DFT results

1. InGaO3 (space group R32): LDA average electron effective mass 0.18 m_e
2. potassium iron trifluoride (space group Pm-3m): PW91 (remark: not the ground state) calculated E_gap 0.0 eV
3. W4N3 (space group I4/mmm), at 4 GPa: r2SCAN density of states within about 0.2 eV of the Fermi energy 0.688 states/eV per atom
4. Bi2FeAlO6 (space group Pmm2), -1% biaxial strain in the (001) plane: r2SCAN+rVV10 (remark: not the ground state) calculated E_gap 1.6 eV
5. Si2GeN4 (space group P21/m): revPBE calculated minimum vertical band gap 3.699 eV
6. La2MnAlO6 (space group P4/mmm), at 2.5 GPa: PBE (remark: doubtful) magnetic moment per atom 0.3 μB/atom
7. silicon dioxide (space group C2/c), +1.6% biaxial strain in the (010) plane, other dimensions held: PBE strain energy per atom 1.982 meV atom⁻¹, ⟨σ∥⟩ (tension positive) 1.496 GPa
8. ZrZn2In (space group P4/mmm): PBEsol second-order elastic constant C13 68.95 GPa, second-order elastic constant C33 162.2 GPa, second-order elastic constant C44 71.70 GPa, Hill-averaged Poisson ratio 0.243, isotropic aggregate VP 4.921 km/s, transverse sound velocity vt of the polycrystalline aggregate 2.865 km/s
9. B-Nb2O5 (space group C2/c), +1.6% uniaxial strain along [010]: HSE06+D3(BJ) calculated E_gap 4.1 eV [expt.: unstrained Nb2O5 (amorphous): band gap 3.4 eV]
10. CdMnTe2 (space group P3m1): HSE03 (remark: not the ground state) calculated E_gap 1.5 eV [expt.: CdMnTe2 (alloy, F-43m): band gap 2.1 eV (293 K, optical absorption edge)]
11. InTl2GaSe4 (space group P2/m): PBEsol heat of formation -0.4 eV atom⁻¹
12. InAlO3 (space group P63/mmc), -0.5% biaxial strain in the (0001) plane: GW (G0W0 from PBE) calculated E_gap 4.2 eV
13. W3MoIr2Cu2 (space group Pm), -1.5% biaxial strain in the (010) plane: SevenNet-l3i5 (machine-learned potential) volume per atom 14 Å³/atom
14. cesium hexaiodostannate(IV) (space group Fm-3m), +1% biaxial strain in the (110) plane: r2SCAN+D3(BJ)-ATM strain energy per atom 0.668 meV atom⁻¹, ⟨σ∥⟩ (tension positive) 0.238 GPa
15. defect chalcopyrite mercury thiogallate: r2SCAN unit-cell parameter a 5.586 Å, c-axis length 10.26 Å, calculated density 4.858 g cm⁻³, average distance from each atom to its closest neighbor 2.327 Å [expt.: a = 5.507, c = 10.23 Å (tetragonal), density 5 g/cm³ (defect chalcopyrite)]
16. ordered W0.5Mo0.5N (space group Imm2), -1.6% biaxial strain in the (010) plane: AM05 density of states within about 0.2 eV of the Fermi energy 0.440 states/eV per atom
17. CoMn2O5 (space group Amm2): PBE+U volume per atom 11 Å³/atom
18. alpha-germanium monotelluride, -0.8% biaxial strain in the (10-10) plane: PBE (remark: without LO-TO splitting) highest phonon wavenumber at q = 0 (without LO–TO splitting) 161 cm^-1 [expt.: unstrained GeTe (R3m): highest zone-centre phonon 123 cm⁻¹ (Raman)]
19. SnSi6C7 (space group R3m): GFN1-xTB (tight binding) average electron effective mass 0.76 m_e
20. In3Al2GaP3As3 (space group Cm): GLLB-SC calculated E_gap 2.0 eV
21. NbSn2S6 (space group P-3m1): LDA wavenumber of the lowest-lying optical phonon at the Brillouin zone centre (negative if imaginary) 31.78 cm^-1
22. antifluorite potassium telluride: r2SCAN+D3(BJ) average electron effective mass 0.31 m_e
23. SrPbTi2O6 (space group P4/mmm), +2% biaxial strain in the (001) plane: r2SCAN+rVV10 volume per atom 12 Å³/atom
24. SnGe4Si (space group C2), +5.4% shear strain between [100] and [010]: PBEsol strain energy per atom 12.48 meV atom⁻¹, shearing stress 3.412 GPa
25. CdHgPCl (space group Pmm2), -2.4% biaxial strain in the (010) plane: MACE-MPA-0 (machine-learned potential) volume per atom 28 Å³/atom
26. MoCrSi2 (space group P21), -2.4% biaxial strain in the (001) plane, other dimensions held: r2SCAN (remark: doubtful) largest local spin magnetic moment μ_spin 1.677 μB
27. Ta3HfC2 (space group P63/mmc): MACE-MPA-0 (machine-learned potential) heat of formation -0.5 eV atom⁻¹
28. TaWMoS6 (space group P3m1): rVV10 density of states within about 0.2 eV of the Fermi energy 0.280 states/eV per atom
29. Co6PtNi (space group P-6m2), -0.8% uniaxial strain along [0001]: EAM (force field) volume per atom 11 Å³/atom
30. La2RhIn8 (space group P4/mmm): r2SCAN density of states within about 0.4 eV of the Fermi energy 0.396 states/eV per atom
31. SbVTe4 (space group Pmn21), -3% biaxial strain in the (001) plane: PBE+D3(BJ) unit-cell parameter a 3.499 Å, lattice parameter b 6.250 Å, c-axis length 14.18 Å, calculated density 7.315 g cm⁻³, average distance from each atom to its closest neighbor 2.770 Å, d_min(Te–first shell) 2.709 Å
32. HfOSe (space group F-43m): PBEsol calculated density 8.913 g cm⁻³, average distance from each atom to its closest neighbor 2.548 Å, unit-cell parameter a 5.885 Å, mean Hf-site bond distance (CN = 8) 2.548 Å